First-principles data

crystal; space group; system; experiment; functional; remark; atomic volume [Å³ per atom]
KLiVF₆; #149; -; -; DFT-r2SCAN; -; 13.0
Zr2WRu3Si3; Amm2; -3% biaxial strain in the (001) plane; -; DFT-PBEsol; -; 14.5
Li₄NCl; #166; (101̄0) in-plane biaxial strain of -1.5%; -; PET-OMat-S+D3(BJ) (machine-learned potential); -; 11.5
ScIn3C3; P63/mmc; -; -; SG4; -; 15.1
MnNi₇; #123; -; -; MACE-MPA-0 (machine-learned potential); -; 11.2
TiRh4Zn2Ge; P4/mmm; -; -; DFT-r2SCAN; -; 13.6
CsPCl₆; #216; -; -; SCAN; -; 32.6
TiV₃In₂Ge₂; #156; -; -; DFT-r2SCAN; -; 17.7
Ba2WInO6; Fm-3m; -; -; optPBE-vdW; -; 14.6
LaNi₄Ge; #65; -; -; DFT-PBEsol; -; 14.3
Ag₃Pd₃Sn₂; #160; -; -; LAK; -; 18.7
rock-salt SnSb; Fm-3m; -; volume 28.79 Å³/atom (diffraction); PET-MAD-S 1.6 (machine-learned potential); -; 28.7
carbon disulfide; #60; -; -; SevenNet-0+D3(BJ) (machine-learned potential); doubtful: it relaxed to a cell whose proportions differ from the given one's by over 8%; 28.9
Na₂Ga₂GeSn; #187; -; -; SevenNet-l3i5 (machine-learned potential); -; 22.3
Pd8Ga2Bi; C2/m; -; -; DFT-PBEsol; -; 15.4
C₄H₄N₆S₂; #15; at 8 GPa; C4H4N6S2 (C2/c) at ambient pressure: volume 11.82 Å³/atom (293 K, diffraction); r²SCAN+rVV10; -; 8.9